Simulation summary

strontium digallide in P6/mmm | MACE-MPA-0 (machine-learned potential) | V/N 26.1 A^3/atom
cubic perovskite potassium magnesium trifluoride | PBE (remark: without LO-TO splitting) | highest optical phonon frequency at Γ 427 cm-1 [expt.: highest zone-centre phonon = 456.7 cm⁻¹ (single crystal, infrared reflectivity at room temperature)]